- Mg3ZnO4 (P3m1): PBEsol+D3(BJ) average volume per atom 11.7 Å³ per atom
- Ta4MoW (Cmmm): HSE06 average volume per atom 17.2 Å³ per atom
- SrRhSn (P4/nmm): HSE06 average volume per atom 25.8 Å³ per atom
- RhSn2 (I4/mcm), +2% biaxial strain in the (110) plane: r2SCAN average volume per atom 20.2 Å³ per atom [observed: unstrained RhSn2 (I4/mcm): volume = 19.25 Å³/atom (diffraction)]